First-principles data

compound & space group & system & theory & remark & result & experiment \\
\hline
Al2O3 & R-3 & - & HSEsol & - & calculated largest eigenvalue gap in the neighborhood of the Fermi level 7.751 eV; calculated HOMO-LUMO energy gap ΔE$_{HL}$ 7.751 eV & Al2O3 (R-3c): band gap 9.57 eV (at an unstated temperature, by vacuum ultraviolet spectroscopy) \\
4H-SnS$_2$ & P6$_3$mc, #186 & sheet, 3 layers & hybrid DFT (HSE06) & - & IP 7.33 eV & SnS2 (P-3m1): ionisation energy 6.44 eV (single crystal, 300 K, slight surface contamination, possible band bending, XPS) \\
β-PbO & Pbcm & - & DFT (r2SCAN) & doubtful & m$_h$* (harmonic average over directions) 2.263 m₀ & - \\
GaInSSe & - & Va$_{Ga}^{0}$ in a sheet, 36-atom cell & vdW-DF-C09 & - & calculated largest eigenvalue gap in the neighborhood of the Fermi level 1.359 eV; calculated HOMO-LUMO energy gap ΔE$_{HL}$ 0.000 eV & - \\
SiO$_2$ & - & (0001) film, about 7 Å thick & HSE06@PBE & - & conduction band minimum below the vacuum level 4.36 eV & - \\
GeSi$_2$N$_4$ & P2$_1$/m, #11 & (010)-oriented surface, 5.9 Å film & DFT-PBEsol & - & average distance from each atom to its closest neighbor 1.699 angstrom; slab thickness between the outermost nuclei 4.980 angstrom; minimum nearest-neighbour distance 1.619 angstrom & - \\
MoW$_3$S$_2$Se$_6$ & P3m1, #156 & - & PBE+D3(BJ) & - & calculated largest eigenvalue gap in the neighborhood of the Fermi level 0.553 eV; calculated HOMO-LUMO energy gap ΔE$_{HL}$ 0.553 eV & - \\
Zn$_3$HgCdS$_5$ & R3m, #160 & - & SevenNet-0 (machine-learned potential) & - & single-crystal elastic constant C44 16.21 GPa; Poisson's ratio (Hill) 0.347; aggregate compressional wave velocity V$_P$ 4.240 km s⁻¹; speed of sound (shear waves, polycrystal) 2.054 km s⁻¹; Debye temperature Θ$_D$ from the average sound velocity 242.8 K & - \\
La3Rh3SnSb2 & Amm2 & - & DFT-PBEsol & - & mean Sb–neighbor distance (12 nearest neighbors) 3.158 angstrom & - \\
Cd3SSeTe & Cm & (010) surface, 4.3 Å film & HSE06@PBE & - & IP 6.19 eV & - \\
PtSeTe & Cm, #8 & (010)-oriented surface, 7.8 Å film & DFT-PBEsol & - & average distance from each atom to its closest neighbor 2.509 angstrom; slab thickness between the outermost nuclei 6.304 angstrom; minimum nearest-neighbour distance 2.404 angstrom & - \\
Al$_4$YN$_5$ & Immm, #71 & - & DFT (LDA) & - & m$_h$* (harmonic average over directions) 0.442 m₀ & - \\
Sb$_2$Te$_3$ & R$\bar{3}$m, #166 & sheet, 1 layer & r2SCAN+rVV10 & - & conduction band minimum below the vacuum level 4.08 eV & - \\
MoW$_2$GeSi$_5$ & Cm, #8 & (010)-oriented surface, 6.8 Å film & DFT (r2SCAN) & doubtful: it includes the strain energy of another functional's geometry & surface formation energy 2.26 J/m² & - \\
GeSi7 & Cmm2 & (010) surface, 19.0 Å film, hydrogen-capped & DFT (LDA) & - & IP 4.52 eV & - \\
GaInSb$_2$ & P3m1, #156 & (11$\bar{2}$0)-oriented surface, 4.5 Å film & r2SCAN+rVV10 & - & IP 5.26 eV & - \\
NbTiC$_2$ & R$\bar{3}$m, #166 & (11$\bar{2}$0)-oriented surface, 7.7 Å film & DFT-PBEsol & - & electronic density of states near the Fermi level (within about 0.2 eV) 0.352 states/eV per atom & - \\
In$_2$ScYN$_4$ & Pmm2, #25 & - & DFT (r2SCAN) & - & a-axis length 3.332 angstrom; cell length b 4.723 angstrom; unit cell dimension c 6.549 angstrom & - \\
rock-salt CsCl & Fm-3m & (001) surface, 13.8 Å film & SCAN & - & IP 6.10 eV & CsCl (Pm-3m): ionisation energy 7.71 eV (photoelectric threshold) \\
GaCd$_3$Pt$_2$ & Pn$\bar{3}$m, #224 & - & PET-OMAD-S (machine-learned potential) & - & V/N 20.4 Å3/atom & - \\
Y2O2Te & I4/mmm & - & DFT (r2SCAN) & - & a-axis length 3.925 angstrom; unit cell dimension c 12.46 angstrom & - \\
CdZn4Se5 & Cm & neutral Cd-on-Zn antisite (site 2 of 4), 30-atom cell & DFT-PBEsol & - & average outward movement of the atoms coordinating the defect site 0.148 angstrom; greatest distance moved by any host atom 0.158 angstrom & - \\
Tl$_3$AsSe$_2$S & Cm, #8 & (010)-oriented surface, 4.8 Å film & DFT (r2SCAN) & - & calculated smallest valence-to-conduction band gap at the same k-point 2.264 eV & - \\
Sb$_2$S$_3$ & - & I$_{S}$ (6-fold site) in a sheet, under -0.5% of biaxial strain in its plane, 16.7% I & rSCAN & doubtful: the moment doesn't fit the electron count, so bands are partly filled on this k-mesh & net magnetic moment of the simulation cell (spin only) 0.500 μ_B; largest local spin magnetic moment μ$_{spin}$ 0.136 μ_B & - \\
Ga$_3$AlLi$_4$C$_4$ & P$\bar{4}$3m, #215 & - & DFT-PBEsol & - & CBM effective mass 0.37 m₀ & - \\
Ti & - & (001) film, about 12 Å thick, with Ag for the outermost Ti & DFT-PBEsol & - & work function φ 3.81 eV & - \\
TaWO4 & Cmmm & - & DFT-PBE & doubtful & electronic density of states near the Fermi level (within about 0.2 eV) 0.428 states/eV per atom & - \\
Al$_2$PAs & R3m, #160 & (11$\bar{2}$0)-oriented surface, 6.0 Å film & HSEsol & - & IP 5.93 eV & - \\
rutile SnO$_2$ & P4$_2$/mnm, #136 & (110)-oriented surface, 10.1 Å film & DFT-PBEsol & - & conduction band minimum below the vacuum level 6.53 eV & SnO2 (P42/mnm): electron affinity 4.9 eV \\
ZnMgSe$_2$ & P$\bar{4}$m2, #115 & Fe$_{Mg}$, 12.5% Fe & DFT-PBE & - & calculated largest eigenvalue gap in the neighborhood of the Fermi level 0.853 eV; calculated HOMO-LUMO energy gap ΔE$_{HL}$ 0.211 eV & - \\
C49 HfGe$_2$ & - & (001)-oriented surface, 5.6 Å film & DFT-PBEsol & - & surface formation energy 1.52 J/m² & - \\
ZnHg$_4$Te$_5$ & Imm2, #44 & - & PET-OMat-S+D3(BJ) (machine-learned potential) & - & K$_0$ 40 GPa & - \\